| Crystal | Symmetry | Case | Functional | Remark | Theoretical direct band gap [eV] | lab value |
|---|---|---|---|---|---|---|
| skippenite (Bi2Se2Te) | R-3m | sheet, 3 layers | DFT-PBEsol | - | 0.612 | bulk Bi2Se2Te (alloy, R-3m): band gap 0.25 eV (ARPES at 10-80 K) |
| InGaN$_{2}$ | - | film, in (11-20) orientation,, thickness: approx. 8 Å, indexing: ordered cell, substitution: Al for outermost In | PBE0@PBE | - | 2.854 | - |
| CaZn2Sb2 | P-3m1 | (10-11) surface, 10.4 Å film | DFT-r2SCAN | - | 1.006 | bulk CaZn2Sb2 (P-3m1): band gap 0.26 eV (polycrystal, thermal gap from the Seebeck maximum) |
| CaCdF$_{4}$ (11-20) | No. 166 | 7.6 Å thick film | HSE06@PBE | - | 6.403 | - |
| ZnSiO$_{3}$ (001) | No. 12 | 11.0 Å thick film | HSE06@PBE | - | 4.796 | - |
| Sn3SSe5 | R3 | sheet, 1 layer | DFT-r2SCAN | - | 1.500 | bulk Sn3SSe5 (alloy, P-3m1): optical gap 1.41 eV (300 K, piezoreflectance) |
| TiSiO$_{4}$ | No. 65 | - | AM05 | - | 1.057 | - |
| zinc-blende InSb | F-43m | (110) surface, 11.7 Å film | DFT-r2SCAN | - | 0.774 | bulk InSb (F-43m): band gap 0.17 eV (298 K) |
| BN | F-43m | - | PW91 | - | 8.885 | BN (hexagonal (h-BN), P63/mmc): smallest direct gap 6.4 eV (film, 300 K, photocurrent spectroscopy) |
| PtS2 | P-3m1 | - | DFT-r2SCAN | doubtful: the gap is so narrow that the bands may be crossed or inverted | 0.834 | - |
| Hf$_{3}$ZrSe$_{8}$ | No. 10 | freestanding sheet, 2L | PBE+D3(BJ) | - | 0.364 | - |
| B$_{2}$AlN$_{3}$ (100) | No. 119 | 4.1 Å thick film | PBE0@PBE | - | 2.150 | - |